| crystal | space group | system | method | remark | result | measured |
|---|---|---|---|---|---|---|
| NiSi8Ti7 | Pm, monoclinic | (001) plane strained biaxially by -1.5% | DFT (PBE) | - | DOS near E_F (about ±0.4 eV) 0.568 states/eV per atom; strain energy per atom 4.671 meV per atom; mean in-plane normal stress in the tension-positive convention -3.796 GPa | - |
| CuGaSeTe | I2_12_12_1, orthorhombic | (001) plane strained biaxially by +2% | DFT-LDA | - | strain energy per atom 4.750 meV per atom; mean in-plane normal stress in the tension-positive convention 1.597 GPa | - |
| ordered W0.5Mo0.5S2 | P-6m2, hexagonal | (0001) plane strained biaxially by -2% | PBE+D3(BJ) | - | cell volume per atom 16.8 Å3/atom | - |
| Cl3N3Pb2Zr2 | Pmm2, orthorhombic | - | DFT (PBE) | - | cell volume per atom 21.1 Å3/atom | - |
| Mn3Sn | P63/mmc | -1% biaxial strain in the (0001) plane | DFT (PBEsol) | - | cell volume per atom 13.1 Å3/atom | - |
| AuNi3 | Imm2, orthorhombic | - | EAM (force field) | - | minimum optical phonon frequency ω_min at the Γ point (imaginary modes negative) 80.70 cm-1 | - |
| In3GaP4 | Amm2 | +1.12% shear strain between [100] and [010] | HSE06@PBE | - | computed lowest direct band-gap energy E_dir 1.323 eV | In0.75Ga0.25P (P63mc): band gap = 1.6 eV (nanostructure, 10 K, photoluminescence assigned to band-to-band emission) |
| ordered In0.6Al0.4N | I-4m2, tetragonal | - | DFT (PBEsol) | - | cell volume per atom 13.3 Å3/atom | - |
| Ga2PI | R3m | - | DFT (PBE) | - | m_e* 0.31 m0 | - |
| AlBa4FeNb2O12 | Amm2, orthorhombic | uniaxially strained by +3% along [010] | hybrid DFT (HSE06) | - | magnetic moment 0.25 μB/atom | - |
| B2Cl8Mg | P-3m1, trigonal | lattice parameters set to MgB2Br8 values | PBEsol+D3 | doubtful | m_e* 0.68 m0 | - |
| Sr2ZrGeO6 | Fm-3m | - | DFT (PBEsol) | - | E_f -2.92 eV/atom | - |